We ran GGA-PBEsol on orthorhombic LaLuSe2F2 (Amm2, no. 38) and found that its highest zone-centre vibration of the computed cell is 431.7 cm⁻¹ and its energy of mixing from LuSeF and LaSeF in the Cmcm structure is 30.60 meV/atom.

We ran BEEF-vdW on In2Ga3BSb6 (Pmm2) and found that its density of states within about 0.4 eV of the Fermi level is 0.089 states/eV per atom.

We ran LAK on cubic Mg4AlNbO8 (F-43m, no. 216) and found that its hole mass (harmonic mean over directions) is 1.860 m_e.

We ran PET-OMAD-S (machine-learned potential) on AlIn3N4 (P-43m) and found that its energy of mixing from AlN and InN in the F-43m structure is 26.46 meV/atom.

We ran GGA-PBEsol on hexagonal ZrAuGa (P6_3mc, no. 186) and found that its phonon-limited resistivity at 300 K is 43 μΩ cm.

When FeB-type TiSi is calculated with HSE, the volume is 15 Å³/atom.

When cubic SrPdTe (F-43m, no. 216) (constrained to the CaPdTe lattice) is calculated with rVV10, the calculated band gap is 0.3 eV.

When orthorhombic V3Co6ZnGa2 (Immm, no. 71) is calculated with GGA-PBEsol, the bulk modulus is 224 GPa.

We ran HSE on tetragonal ScRhGa5 (P4/mmm, no. 123) and found that its density of states within about 0.2 eV of the Fermi level is 0.235 states/eV per atom, its shear modulus (Hill average) is 51.65 GPa, its Young's modulus (Hill average) is 132.9 GPa, its elastic constant C11 is 195.8 GPa, its elastic constant C12 is 33.07 GPa and its elastic constant C13 is 73.61 GPa.

When cubic MgSc2Ag (Fm-3m, no. 225) is calculated with r2SCAN+SOC, the volume is 21 Å³/atom.

When tetragonal Fe4Ir (I4/m, no. 87) (+3% uniaxial strain parallel to [110]) is calculated with HSE, the volume is 13 Å³/atom.

We ran OFR2 on L10 FePt (P4/mmm, no. 123) (P = 3 GPa) and found that its net magnetic moment is 1.6 μB/atom. Experimentally, FePt (P4/mmm) at ambient pressure has a net moment of 1.7 μB/atom.

We ran r²SCAN on cubic MoCu3 (Pm-3m, no. 221) (remark: not the ground state) and found that its net magnetic moment is 0.5 μB/atom.

When rhombohedral LaAuPdIn (R3m, no. 160) is calculated with PET-OMat-S (machine-learned potential), the shear modulus (Hill average) is 19.31 GPa, the Young's modulus (Hill average) is 53.10 GPa, the elastic constant C11 is 103.9 GPa, the elastic constant C12 is 73.22 GPa, the elastic constant C13 is 53.10 GPa and the elastic constant C33 is 82.50 GPa.

When gamma-TiAl (P4/mmm) is calculated with optB88-vdW, the lowest optical phonon at the zone centre (negative if imaginary) is 259.0 cm⁻¹.

When monoclinic Y2AsPSe8 (C2, no. 5) is calculated with rVV10 (remark: without LO-TO splitting), the highest zone-center phonon frequency is 402 cm-1.

We ran MACE-MPA-0 (machine-learned potential) on D019 MoCo3 and found that its volume is 12 Å³/atom. In the lab, it shows a volume of 11.69 Å³/atom (diffraction).

When monoclinic Ru2Co2Ni (P2/m, no. 10) ((001) in-plane biaxial strain of -1%) is calculated with HSE, the density of states within about 0.2 eV of the Fermi level is 0.416 states/eV per atom, the spin polarisation near the Fermi level is -0.29 % and the largest spin moment on one atom is 2.269 μB.

We ran HSE on trigonal ZrHf3Al2C2 (P3m1, no. 156) and found that its density of states within about 0.2 eV of the Fermi level is 0.239 states/eV per atom.

We ran WC on NbNiGe (P4/nmm) and found that its density of states within about 0.2 eV of the Fermi level is 0.848 states/eV per atom.

We ran HSE12 on orthorhombic Mn4Fe2Si3Ge3 (Imm2, no. 44) and found that its density of states within about 0.4 eV of the Fermi level is 0.273 states/eV per atom, its spin polarisation near the Fermi level is 5.55 % and its largest spin moment on one atom is 3.213 μB.

We ran HSE on LiCu2BiS4 (I-42m) and found that its lowest optical phonon at the zone centre (negative if imaginary) is 69.06 cm⁻¹.

When rhombohedral BeCd4S2Te3 (R3m, no. 160) is calculated with EV93, the calculated smallest direct gap is 0.761 eV.

When tetragonal MgZn4Se2Te3 (I-4m2, no. 119) (+1.2% uniaxial strain parallel to [001]) is calculated with HSE, the calculated band gap is 2.0 eV.